Simulation summary

formula  symmetry  case  method  remark  result  experiment
KBiS2  Imma  -  MACE-MPA-0+D3(BJ) (machine-learned potential)  -  E_form -0.8 eV per atom  -
Cs4SnTeS3  Imm2  ordered, space group Cm, 33% unlike pairs  r²SCAN  doubtful: it includes the strain energy of another functional's geometry  E_form -1.1 eV per atom  -
Sb2B3N5  R3m  -  GGA-PBEsol  -  cell volume per atom 9 Å³/atom  -
SnGePb3  R3m  -  GGA-PBEsol  -  theoretical density 7.495 g/cc; average nearest-neighbor distance 2.795 Å; a-axis lattice constant 4.645 Å; c lattice constant 57.82 Å; average of the 4 shortest interatomic distances from the Pb site 2.894 Å  -
marcasite FeTe2  Pnnm  -  GGA-PBEsol  -  theoretical density 8.453 g/cc; average nearest-neighbor distance 2.515 Å; a-axis lattice constant 5.173 Å; unit-cell parameter b 6.161 Å; c lattice constant 3.835 Å; average of the 4 shortest interatomic distances from the Te site 2.623 Å  density = 8.07 g/cm³ (marcasite, from X-ray cell), a = 5.29, b = 6.27, c = 3.86 Å (on the paper's own axes)
Ga2TiO5  C2/c  +1.6% uniaxial strain along [010], other dimensions held  PBE0  -  theoretical E_gap 4.6 eV  -
AsSbSeTe2  R3m  -  HSE06@PBE  doubtful: the step to a band edge, which was taken from another method's bands, may not hold here  theoretical E_gap 0.3 eV  -
YIn2AlO6  R3  +1.6% uniaxial deformation along [0001], cell otherwise fixed  r²SCAN  -  average nearest-neighbor distance 2.018 Å; shortest center-to-vertex distance in the In coordination polyhedron 2.118 Å; distance from indium to the furthest atom in its first coordination sphere 2.314 Å  -
Rb2PbZnBr6  P4/mmm  at p = 1.5 GPa  GGA-PBE  -  theoretical E_gap 0.7 eV  -
MnFe3Ni4  P2/m  ε_biax = -0.75% in the (001) plane  GGA-PBEsol  -  a-axis lattice constant 4.285 Å; unit-cell parameter b 2.443 Å; c lattice constant 8.223 Å; theoretical density 8.930 g/cc; average nearest-neighbor distance 2.443 Å; shortest center-to-vertex distance in the Mn coordination polyhedron 2.443 Å  -
AgNiF4  Cmmm  -  SevenNet-0 (machine-learned potential)  without LO-TO splitting  highest-frequency Γ mode without LO–TO splitting 379 1/cm  -
diamond-cubic Ge  -  -  GGA-PBE  -  cell volume per atom 24 Å³/atom  volume = 22.64 Å³/atom (298 K, diffraction)